Compound, Space group, Case, Method, Remark, Result, experiment
Zn₃In₂S₆, "P3m1, #156", -, HSEsol, -, theoretical minimum direct energy gap 0.88 eV, band gap 2.8 eV (optical absorption)
almandine (Fe₃Al₂Si₃O₁₂), -, -, DFT (r2SCAN), -, total magnetic moment per atom 0.00 μ_B/atom, -
A15 V₃Ir, -, -, MS2, -, a 4.741 Å, a = 4.788 Å (experimental value quoted from ICSD 104591)
NaVSi₂O₆ pyroxene, -, -, PBE0, in its own antiferromagnetic order, total magnetic moment per atom 0.00 μ_B/atom, -
chalcopyrite ZnGeAs₂, "I4̄2d, #122", at the r2SCAN geometry, "r2SCAN with independent particles and HSE06's gap, where absorption reaches 1 per μm", -, theoretical optical band gap 1.16 eV, band gap 1.15 eV
Yb₂Ti₂O₇, "Fd3̄m, #227", -, PBE+D3, -, incompressibility 182 GPa, bulk modulus 219 GPa (high-pressure X-ray diffraction)
antifluorite Mg₂Pb, -, -, revPBE+D3, -, incompressibility 42 GPa, bulk modulus 38.6 GPa (Voigt average from measured stiffnesses)
LuSi, "Cmcm, #63", -, "BEEF-vdW, with its ensemble's spread", -, heat of formation -0.75 eV per atom, -
monoclinic TlGaSe₂, -, -, revPBE, it relaxed far from the starting structure, theoretical energy band gap 1.68 eV, band gap 1.93 eV (indirect)
Ni₃Sn₄, "C2/m, #12", -, rev-vdW-DF2, -, isotropic modulus of rigidity 49.1 GPa; Young's modulus (isotropic average) 127 GPa; aggregate Poisson's ratio 0.295; elastic constant C11 181 GPa; elastic constant C12 68.1 GPa; elastic constant C13 62.9 GPa, "shear modulus 45 GPa, Young's modulus 133.3 GPa (293 K, static compression test), Poisson's ratio 0.33 (static compression test)"
GdCd₄O(BO₃)₃, "Cm, #8", -, DFT (PBEsol), -, heat of formation -2.05 eV per atom, -
SrMn₂As₂, "P3̄m1, #164", -, revPBE+D3, -, spin moment at the Mn site 3.47 μ_B, "ordered moment 3.6 μB (for Mn, give or take 0.2, at 5 K, by neutron diffraction, on a single crystal)"
TbFeO₃, "Pnma, #62", -, PBE+U, -, a 5.662 Å; unit cell dimension b 7.720 Å; cell length c 5.341 Å, "a = 5.602, b = 7.635, c = 5.326 Å (diffraction, on the paper's own axes)"
BaFe2Se3, Pnma, -, B3LYP, -, theoretical energy band gap 2.32 eV, "band gap 0.25 eV (single crystal, 300 K, optical conductivity onset from reflectivity)"
dolerophanite (Cu₂O(SO₄)), -, -, DFT (r2SCAN), -, heat of formation -1.09 eV per atom, "formation enthalpy -917 kJ/mol, or -1.188 eV/atom (powder, 298.15 K, HCl solution calorimetry)"
Mn15Si26, I-42d, -, B3LYP, in its own antiferromagnetic order, total magnetic moment per atom 0.00 μ_B/atom, -
Cs₂Hg₆S₇, "P4₂nm, #102", cell and ions relaxed in r2SCAN+rVV10, evGW0, -, theoretical energy band gap 1.83 eV, "band gap 1.63 eV (single crystal, direct, undoped)"
Gd(NO₃)(OH)₂, "P2₁, #4", -, vdW-DF-cx, -, spin moment at the Gd site 6.84 μ_B, -
Ag₃CuS₂, "I4₁/amd, #141", -, OFR2, -, theoretical minimum direct energy gap 0.20 eV, "band gap 1.05 eV (room-temperature tetragonal, powder, 300 K, diffuse reflectance)"
MnGeP₂, "I4̄2d, #122", -, optB88-vdW, -, mean atomic volume 20.3 Å³ per atom, -
Ca5(PO4)3F, P63/m, -, r2SCAN0, -, elastic constant C33 201 GPa; elastic constant C44 38.0 GPa; elastic constant C66 54.1 GPa, "C33 185 GPa (fluoroapatite, single crystal), C44 44.3 GPa (apatite), C66 49.5 GPa (fluorapatite, single crystal, 298 K, natural crystal, ultrasonic pulse superposition)"
szomolnokite (FeSO₄·H₂O), "C2/c, #15", -, BLYP, -, spin moment at the Fe site 3.35 μ_B, -
trirutile ZnSb₂O₆, -, -, SCAN, -, mean atomic volume 11.3 Å³ per atom, volume 11.19 Å³/atom (diffraction)
K3SmAs2S8, C2/c, -, MS2, -, a 10.452 Å; unit cell dimension b 19.103 Å; cell length c 8.935 Å; lattice angle β 117.31 °, -